Calculated properties

Q: What does PET-OMat-S (machine-learned potential) give for AlCu [P4/mmm] (remark: doubtful: it relaxed to a cell whose proportions differ from the given one's by over 8%)?
A: The isotropic shear modulus μ (Hill approximation) is 38.34 GPa, the Hill-averaged Young's modulus is 103.2 GPa, the elastic constant C11 is 163.3 GPa, the elastic constant C12 is 99.22 GPa, the elastic constant C13 is 94.42 GPa and the elastic constant C33 is 119.5 GPa.
As measured, AlCu (C2/m) has a Young's modulus of 155 GPa.

Task: estimate the PBE+rVV10L result for CeNiSi2 [Cmcm] (-3% biaxial strain in the (001) plane, other dimensions held).
Answer: density of states N(E) averaged over approximately EF ± 0.2 eV 0.945 states/eV per atom